At the r2SCAN meta-GGA level, the (0 0 1) facet of tetragonal TiGaAl₂ in No. 139 shows a γ_surf of 1.76 J/m².

According to HSE06, as a correction to r2SCAN+rVV10, the (0 1 0) facet of monoclinic CuGe₂P₃ in No. 9 has a HSE06 depth of the valence band maximum below the vacuum level of 4.97 eV and an E_vac − EC (HSE06) of 4.31 eV.

At the QSGW level, tetragonal SrLa₂Sc₂O₇ in No. 139 shows a minimum direct band gap (QSGW) of 6.77 eV.

At the HSE06 hybrid DFT level, hexagonal Ca₂CuZn₂P₃ in No. 194 shows a V/N of 19.0 Å³/atom. In experiments on Ca2CuZn2P3 (P63/mmc), the volume is 19.04 Å³/atom (diffraction).

At the DFT-LDA level, the (1 2 0) facet of orthorhombic Ca₂InPN₄ in No. 31 shows a γ_surf of 1.07 J/m².

At the r2SCAN+rVV10 level, orthorhombic Ca₂HfO₄ in No. 55 shows a mass density of 5.90 g/cm³, an E_compound − E_competing phases of 4 meV atom⁻¹ and an E_coh of 6.80 eV atom⁻¹.

According to GGA-PBEsol, the (1 3 1) facet of orthorhombic Zr₃SiO in No. 63 has a γ_surf of 1.90 J/m².

At the the study of adsorption in HSE06 (starting from r2SCAN's structures) level, the (0 1 0) facet of orthorhombic IrCuB in No. 43 shows an E_ads(S) from HSE06 of -1.46 eV.

At the r2SCAN meta-GGA level, the (0001) facet of trigonal HfRu₃Ga₂ in No. 164 shows a workfunction of 4.83 eV.

According to an optimally tuned hybrid with spin-orbit coupling, orthorhombic PbS (lead sulphide) in No. 63 has a calculated band gap Eg of 1.28 eV. Measurements on PbS (Fm-3m) find a band gap of 0.41 eV (powder, diffuse reflectance).

According to r2SCAN+rVV10, the (1 1 0) facet of tetragonal ZnAl₂S₄ (zinc thioaluminate) in No. 82 has a γ_surf of 0.98 J/m².

According to r2SCANh, cubic Ca₃Bi₂Ge₃O₁₂ in No. 230 has a calculated band gap Eg of 4.06 eV.

According to r2SCAN meta-GGA, tetragonal MnAl₃ in No. 139 has a shear modulus of 72 GPa and a Young's modulus E of 166 GPa.

At the r2SCAN meta-GGA level, Li2PbGeS4 in I-42m shows a mass density of 4.18 g/cm³, an E_compound − E_competing phases of -14 meV atom⁻¹ and an E_coh of 3.66 eV atom⁻¹. In the lab, Li2PbGeS4 (I-42m) shows a density of 4.244 g/cm³ (tetragonal, 173 K, calculated from X-ray cell).

At the r2SCAN meta-GGA level, Ge5Se4S in C2/m shows a mass density of 5.44 g/cm³, an E_compound − E_competing phases of 120 meV atom⁻¹ and an E_coh of 3.38 eV atom⁻¹.

At the r2SCAN+rVV10 level, the (0001) surface of HfNi3 in R-3m (no spin) shows a workfunction of 4.68 eV.

According to r2SCAN meta-GGA, Ta7Co6 in R-3m has a V/N of 14.2 Å³/atom.

According to r2SCAN meta-GGA, spinel HgAl₂Se₄ has a B0 of 71 GPa. Experimentally, HgAl2Se4 (defect chalcopyrite, I-4) has a bulk modulus of 66 GPa.

At the r2SCAN meta-GGA level, ZrTi2 in P6/mmm shows a maximum local magnetic moment of 0.77 μB, a spontaneous magnetization of 0.00 T, an absolute spin polarisation at the Fermi level of 0.00 % and a min(E_non-FM) − EFM of -16 meV per magnetic atom.

According to band alignment in G0W0 (on r2SCAN's bands), the (112̄2) facet of hexagonal CsTlO₂ in No. 194 (remark: about 1.2 eV more on a face of like energy) has an E_CBM − E_CBM(GaAs) for the most stable facet in G₀W₀ of 1.76 eV.

According to r2SCAN+rVV10, orthorhombic Y₆SbS₄ in No. 63 has a formation energy per atom of -1.95 eV atom⁻¹.

According to r2SCAN meta-GGA, orthorhombic BaMn₂O₃ in No. 71 has a shear modulus of 49 GPa and a Young's modulus E of 130 GPa.

At the r2SCAN meta-GGA level, AgHg2AlSe4 in I-42m shows an electronic contribution to the dielectric constant from r2SCAN of 8.96.

At the r2SCAN+rVV10 level, monoclinic AuIn₃₁Te₁₆Se₃₂ in No. 8 shows a shear modulus of 11 GPa and a Young's modulus E of 28 GPa.

At the the study of a defect (r2SCAN, against HSE06's band edges) level, an interstitial carbon atom in monoclinic bismuth scandate shows a defect formation enthalpy at mid-gap EF under the growth conditions most favourable to the defect of 1.96 eV and a ΔEf of the interstitial (EF at mid-gap, μ of the pure element) of 1.15 eV.

According to r2SCAN+rVV10, a neutral Cd vacancy in Cd2SeS in P3m1 (Cd-rich) has a defect formation enthalpy ΔHf of 3.81 eV.

At the r2SCAN meta-GGA level, monoclinic CaCu₂SiSe₂S₂ in No. 5 shows a shear modulus of 15 GPa and a Young's modulus E of 42 GPa.

At the r2SCAN meta-GGA level, monoclinic Ba₂Cu₂Cd₂S₅ in No. 12 shows an electronic contribution to the dielectric constant from r2SCAN of 6.17.

According to HSE06 hybrid DFT, Ag2CdS2 in P21/c has a calculated band gap Eg of 1.00 eV.

According to evGW0 from r2SCAN, triclinic TlAg₂₃S₈F₈ in No. 1 has an evGW0 direct band gap of 1.78 eV.

At the r2SCAN meta-GGA level, cubic Sc₃SnN in No. 221 shows a formation energy per atom of -1.29 eV atom⁻¹.

According to r2SCAN meta-GGA, hexagonal Ti₃GeN₂ in No. 194 has a mass density of 5.83 g/cm³, an E_compound − E_competing phases of 22 meV atom⁻¹, an E_coh of 6.09 eV atom⁻¹ and a total DOS at the Fermi energy of 0.42 per eV per atom.